Zr3Ir (I-42m): calculated and measured properties

Lattice constant c: calculated: DFT (r2SCAN) 5.725 Å | lab: 5.662 Å (diffraction)
Debye temperature: calculated: DFT (r2SCAN) 211 K | lab: 190 K (polycrystal, calorimetric, T^3 term of the low-temperature heat capacity); 232 K (polycrystal, calorimetric, T^3 term of the low-temperature heat capacity)
Band gap: calculated: DFT (r2SCAN) 0.00 eV; DFT (LDA) 0.00 eV; HISS 0.00 eV; r2SCAN+rVV10 0.00 eV; DFT (PBE) 0.00 eV; DFT (PBEsol) 0.00 eV; hybrid DFT (HSE06) 0.00 eV | lab: 0 eV (a metal, no gap)
Lattice constant a: calculated: DFT (r2SCAN) 10.77 Å | lab: 10.788 Å (diffraction)
Volume: calculated: PET-MAD-S 1.6 (machine-learned potential) 20.84 Å³/atom; DFT (PBE) 20.84 Å³/atom; DFT (PBEsol) 20.08 Å³/atom; DFT (r2SCAN) 20.79 Å³/atom; r2SCAN+rVV10 20.57 Å³/atom | lab: 20.59 Å³/atom (diffraction)